Computed values

r²SCAN run on SrPtGeSi2 (No. 107) finished: average interband ε₂ between 800 and 2500 nm = 39
r²SCAN run on Ca3GaAs3 (No. 62) finished: E above hull = 0.0 meV/atom, cohesive energy of the solid = 3.73 eV atom⁻¹, calculated density = 4.01 g/cm³ [observed: density = 4.02 g/cm³ (orthorhombic, calculated from X-ray cell)]
r²SCAN run on Ti5Ni6Al (No. 71) finished: closest Ni–Al contact distance = 2.46 Å, closest Ti–Ni contact distance = 2.49 Å, nearest-neighbour spacing d(Ti–Ti) = 2.71 Å
r²SCAN run on Ag7In2Ga2 (No. 12) finished: σ_abs/V for a small spherical nanoparticle in water at λ = 400–700 nm = 12 μm²/μm³, σ_abs/V for a small spherical nanoparticle in water at λ = 700–1350 nm = 2.5 μm²/μm³
r²SCAN+U+rVV10 run on C5H6N2NiO6 (No. 2) finished: average volume per atom = 9.2 Å3/atom [observed: volume = 9.49 Å³/atom (100 K, diffraction)]
r²SCAN+rVV10 run on Sr3La2YTe6 (No. 12) finished: n(La 5d) per atom summed over filled states = 2.3, n(La 4f) per atom summed over filled states = 0.2, centroid of the occupied La 4f PDOS (EF = 0) = -2.50 eV, n(Y 4d) per atom summed over filled states = 2.0, n(Te 5s) per atom summed over filled states = 1.7, centroid of the occupied Te 5s PDOS (EF = 0) = -12.28 eV
r²SCAN+rVV10 run on PbGaIBr4 (No. 12) finished: average volume per atom = 39.1 Å3/atom
r²SCAN run on LaPd7As2 (No. 139) finished: n(As 4s) per atom summed over filled states = 1.6, centroid of the occupied As 4s PDOS (EF = 0) = -12.19 eV, n(As 4p) per atom summed over filled states = 3.5, centroid of the occupied As 4p PDOS (EF = 0) = -4.87 eV